DFT results

r2SCAN gives ScInAl2N4 in C2/m (+1% biaxial strain in the (001) plane) an a-axis length of 10.32 Å, a unit-cell parameter b of 3.094 Å, a length of lattice vector c of 5.233 Å, a crystal density of 5.452 g cm⁻³, an average nearest-neighbor distance of 2.098 Å and a shortest Al–neighbor distance in the first coordination shell of 2.045 Å.

r2SCAN predicts that copper mercury aluminum selenide (CuHg2AlSe4) in I-4 (remark: doubtful) has a lattice thermal conductivity at room temperature, averaged over x, y and z of 0.899 W/m·K, a κ_L,c(300 K) of 0.861 W/m·K and a κ_l,avg (300 K, no isotope scattering) of 0.901 W/m·K.

r²SCAN+D3(BJ) gives BiSb3SeTe5 in Pm an atomic volume of 32.4 Å³ per atom.

HSE06 predicts that intermetallic ZrCuAg2 in I-4m2 has a calculated VBM–CBM gap of 0.00 eV.

PBEsol+SOC gives intermetallic ScRh2Ni in P4/mmm (in the unit cell of ScRh2Pt) a calculated VBM–CBM gap of 0.00 eV.

PBEsol predicts that chalcostibite copper antimony disulfide in Pnma (uniaxial ε_[010] = -2.4%, ε_⊥ = 0) has a calculated VBM–CBM gap of 0.56 eV. In the lab, CuSbS2 (Pnma) shows a band gap of 1.5 eV (direct, p-type).

mBEEF predicts that titanium indium nitride (Ti3InN) in Pmmm (in the unit cell of Zr3InN) has a N(E) within ~0.2 eV of E_F of 0.811 states/eV per atom.

AM05 predicts that zirconium nitride (Zr3N2) in R3m has a N(E) within ~0.2 eV of E_F of 0.743 states/eV per atom.

PBEsol predicts that intermetallic MnWPt10 in C2/m (remark: not the ground state) has a net magnetization of 0.37 μ_B/atom.

r2SCAN gives intermetallic VNi5 in P-62m an a-axis length of 4.304 Å, a length of lattice vector c of 4.001 Å, a crystal density of 8.909 g cm⁻³ and an average nearest-neighbor distance of 2.457 Å.

r2SCAN predicts that barium scandium oxide (Ba2ScO3) in Immm has an a-axis length of 3.849 Å, a unit-cell parameter b of 4.184 Å, a length of lattice vector c of 13.75 Å, a crystal density of 5.513 g cm⁻³, an average nearest-neighbor distance of 2.299 Å and a shortest Ba–neighbor distance in the first coordination shell of 2.712 Å.

r2SCAN predicts that 1T-palladium diselenide (at 10 gigapascals) has a N(E) within ~0.2 eV of E_F of 0.405 states/eV per atom and a Fermi velocity averaged over the Fermi surface of 6.052 10⁵ m/s.

optB88-vdW predicts that calcium gold arsenide (CaAuAs) in P-6m2 (uniaxial strain ε = +4.5% along [1-100]) has a N(E) within ~0.2 eV of E_F of 0.262 states/eV per atom, a Fermi velocity averaged over the Fermi surface of 4.099 10⁵ m/s, an E(ε) − E(0) of 8.928 meV per atom and an axial stress under uniaxial loading (tensile positive) of 2.636 GPa.

PET-MAD-S 1.6 (machine-learned potential) gives ordered Mg0.5Hg0.5S in I-42d an isotropic shear modulus μ (Hill approximation) of 16.68 GPa, an E_Hill of 45.56 GPa, an elastic constant C11 of 67.63 GPa, an elastic constant C12 of 50.52 GPa, an elastic constant C13 of 50.44 GPa and an elastic constant C33 of 70.47 GPa.

HSE06 predicts that Au2Ga2TeSe3 in C2 has a directionally averaged hole effective mass (harmonic mean) of 0.171 mₑ.

BLYP gives HgPb3SeTe3 in Amm2 (remark: doubtful: it relaxed to a cell whose proportions differ from the given one's by over 8%) an atomic volume of 39.7 Å³ per atom.

HISS predicts that La2AlCd in P4/mmm has a calculated VBM–CBM gap of 0.00 eV.

r2SCAN gives C3NRu2Ti2 in Cmmm an atomic volume of 10.1 Å³ per atom.

LDA predicts that B7N4P3 in I-4m2 has a m_e* of 0.36 mₑ.

rev-vdW-DF2 gives rock salt lead selenide an atomic volume of 29.3 Å³ per atom. Experimentally, it has a volume of 28.45 Å³/atom (120 K, diffraction).

DD-RSH-CAM+SOC predicts that Al4AsInP4 in R3m (uniaxial strain ε = +2% along [1-100]) has a calculated VBM–CBM gap of 1.93 eV.

PBEsol predicts that magnesium zinc nitride (Mg2ZnN2) in I4/mmm has a wavenumber of the lowest-lying optical phonon at the Brillouin zone centre (negative if imaginary) of 161.0 cm⁻¹.

PBEsol+SOC gives intermetallic TaNbMoRh in F-43m a N(E) within ~0.2 eV of E_F of 1.002 states/eV per atom.

PBEsol gives AlInO6TiZn in R3 a bulk modulus B_0 of 176 GPa.

PBEsol gives AsAu2O8P in C2 (uniaxial strain ε = +3.6% along [010]) an E(ε) − E(0) of 0.383 meV per atom and an axial stress under uniaxial loading (tensile positive) of 0.232 GPa.

LDA predicts that tin ditelluride in P-3m1 has a formation energy of -0.14 eV per atom.

B1WC gives LiGeNO in R3m a calculated smallest direct gap of 3.896 eV.

r²SCAN+rVV10 gives intermetallic SrHg2In2 in I4/mmm a N(E) within ~0.2 eV of E_F of 0.345 states/eV per atom.

PBEsol+D3(BJ) gives ClHIK in Pm a formation energy of -1.18 eV per atom.

MACE-MPA-0 (machine-learned potential) predicts that BrClIInMg in Pmmm (remark: doubtful: the cell and its end members may not have kept one structure) has a mixing energy relative to MgInBr2Cl and MgInI2Cl in the P4/mmm structure of 1.011 meV per atom.

PBEsol gives CN2VW2 in Amm2 (remark: without LO-TO splitting) a top zone-centre optical mode of 699 cm⁻¹.

r²SCAN+SOC gives intermetallic Nb4Ta3Mo2 in P-3m1 (remark: doubtful) a N(E) within ~0.2 eV of E_F of 1.013 states/eV per atom.